With vdW-DF-cx, we obtain for trigonal MgAl2H8 [P-3m1, No. 164] an E_f of -0.03 eV/atom. In the lab, it shows a formation enthalpy of -0.07569 eV/atom (powder, Calvet microcalorimetry).